First-principles data

formula, space group, system, functional, remark, result, observed
Fe3CoNi8, Cmmm, +1.5% (001) biaxial strain, mBEEF, -, magnetic moment 1.4 μB per atom, -
Y2S3, Fddd, -1% (001) biaxial strain, r²SCAN, -, longest distance from Y to its first shell of neighbours 2.760 Å; strain normal to the (001) plane 0.577 %, -
TlAgPtF6, P312, -, r²SCAN, -, formation energy -1.6 eV per atom, -
LiScPdGe, P-43m, -, GGA-PBEsol, -, density of states within about 0.4 eV of the Fermi level 0.448 states/eV per atom; energy relative to the F-43m order 251.4 meV/atom, -
CaLaNi2Si4, Amm2, -, r2SCAN+rVV10, -, volume 17 Å³ per atom, -
ZrNbSi2Bi2, P4mm, -, PET-OMAD-S (machine-learned potential), -, elastic constant C44 88.87 GPa; Poisson's ratio (Hill average) 0.230; longitudinal speed of sound in a polycrystal 4.796 km/s; transverse speed of sound in a polycrystal 2.840 km/s; elastic Debye temperature 344.8 K, -
Ni2CuSn, Fm-3m, -, r2SCAN+SOC, -, density of states within about 0.2 eV of the Fermi level 0.522 states/eV per atom; mean Fermi velocity 6.432 10⁵ m/s, -
Ti5Al3C, P63/mcm, -, BEEF-vdW, doubtful: it includes the strain energy of another functional's geometry, formation energy -0.4 eV per atom, -
MnFe4, C2/m, +2.4% (001) biaxial strain, PBEsol+DMFT, -, largest lasting moment of a d shell in the paramagnet 2.058 μB; largest instantaneous moment of a d shell 2.756 μB, -
CuCl2, -, two-dimensional crystal, HSE03, -, calculated band gap 2.2 eV, -
ordered MgSn0.75Ge0.25As2, P1, +1% axial strain in the [001] direction, mBEEF, -, calculated band gap 1.1 eV, -
Sr2AgMg, P21/m, -, PET-OMat-S (machine-learned potential), -, shear modulus (Hill average) 8.30 GPa; Young's modulus (Hill average) 21.96 GPa; Poisson's ratio (Hill average) 0.323; longitudinal speed of sound in a polycrystal 2.982 km/s; transverse speed of sound in a polycrystal 1.526 km/s; elastic Debye temperature 154.4 K, -
Na3ReO4, Imm2, -, HSEsol, -, calculated smallest direct gap 3.134 eV; hole mass (harmonic mean over directions) 1.917 m_e, -
CaGd2Zn6, P6/mmm, -, MACE-MPA-0 (machine-learned potential), -, shear modulus (Hill average) 29.83 GPa; Young's modulus (Hill average) 74.99 GPa; elastic constant C11 103.7 GPa; elastic constant C12 35.71 GPa; elastic constant C13 30.53 GPa; elastic constant C33 71.09 GPa, -
Pb3SnHgTe5, R3m, -, HSE12, -, calculated smallest direct gap 0.934 eV, -
MgIn2SnAs4, C2, -, GGA-PBEsol, -, volume 28 Å³ per atom, -
Fe3Al3Si, R-3m, -, PET-OMat-S (machine-learned potential), without LO-TO splitting, highest zone-center phonon 455 cm⁻¹, -
Pb3GeSe4, R-3m, at the lattice parameters of Pb3SnSe4, HSE06, -, calculated band gap 0.8 eV, -
GeGa2Te4, R-3m, -, r2SCAN+rVV10, -, calculated band gap 0.0 eV, -
NbB2, P6/mmm, at the lattice parameters of WB2, GGA-PBEsol, -, elastic Debye temperature 915.9 K, unstrained NbB2 (P6/mmm): Debye temperature 720 K (300 K)
Ti3Te4, P63/m, -, HSE06, without LO-TO splitting, highest zone-center phonon 285 cm⁻¹, -
AlH3, R-3c, -, GGA-PBEsol, -, lattice constant a 4.334 Å; lattice constant c 11.77 Å; density 1.562 g/cm³; mean distance to the nearest neighbour 1.724 Å; shortest distance from H to its first shell of neighbours 1.724 Å; longest distance from H to its first shell of neighbours 1.724 Å, "a = 4.449, c = 11.804 Å (powder), density 1.48 g/cm³"
IrCo2RuSi4, Pmmm, at 15 GPa, r²SCAN, -, longest distance from Si to its first shell of neighbours 2.660 Å; change in volume -5.091 %, -
ordered Cd0.6Mg0.4Te, R3m, +0.8% (0001) biaxial strain, r²SCAN, -, volume 35 Å³ per atom, -